We ran r²SCAN on Ba2Sr2Ge2AsSe7 in No. 1 (distant pair) (remark: doubtful: the reference from which the result counts may be unsound) and found that its pair interaction energy (negative = attractive) is -0.293 eV.
When CrPt7 in No. 225 is calculated with GGA-PBEsol, the DOS near EF (about ±0.4 eV) is 1.294 states/eV per atom, the spin polarization P close to the Fermi level is 24.24 % and the largest local spin magnetic moment μ_spin is 2.987 μB.
We ran vdW-DF-C09 on a (10-10)-oriented film of Ag5Al (thickness ≈ 9 Å, indexed as {11-20} in the underlying hexagonal cell) and found that its WF is 4.26 eV.
We ran GGA-PBEsol on the point defect As_i^{0} in MnTi3C2As2 in No. 156 (32-atom supercell, elemental reference states) and found that its energy of formation is 6.03 eV.
When MgZn4Se4Te(100) in No. 44 (film 8.2 angstroms in thickness) is calculated with PET-OMat-S (machine-learned potential), the specific surface energy is 0.29 J/m².
We ran HSE12s on the (100) surface of Na2Fe2OSe2 in I4/mmm (4.0 Å film) (remark: doubtful) and found that its theoretical VBM–CBM gap is 1.79 eV.
When the point defect Cd_Ga in beta-AgGaO2 (substituted fraction x = 1/8) is calculated with HSE, the theoretical largest eigenvalue gap in the neighborhood of the Fermi level is 1.010 eV, the theoretical HOMO-LUMO gap is 0.000 eV, the net magnetic moment of the simulation cell (spin only) is 1 μB and the largest local spin magnetic moment μ_spin is 0.235 μB. Experimentally, undoped AgGaO2 (Pna21) has a band gap of 2.2 eV (powder).
When CsNa2SbSe4 in I-42m is calculated with TASK, the theoretical largest eigenvalue gap in the neighborhood of the Fermi level is 2.478 eV and the theoretical HOMO-LUMO gap is 2.478 eV.
We ran PET-OMat-S (machine-learned potential) on Ti2V2Mn(110) in No. 139 (film 6.4 angstroms in thickness) and found that its specific surface energy is 2.09 J/m².
We ran TM on the point defect Fe_Co in Sr3CoC3N3 in No. 176 (substituted fraction x = 1/4) and found that its net magnetic moment of the simulation cell (spin only) is 0.943 μB and its largest local spin magnetic moment μ_spin is 0.113 μB.
We ran PBE0 on TiSnS3Se in No. 156 and found that its theoretical largest eigenvalue gap in the neighborhood of the Fermi level is 1.329 eV and its theoretical HOMO-LUMO gap is 1.329 eV.
We ran HSE on YSc2GaC in No. 123 and found that its volume is 19.5 Å3/atom.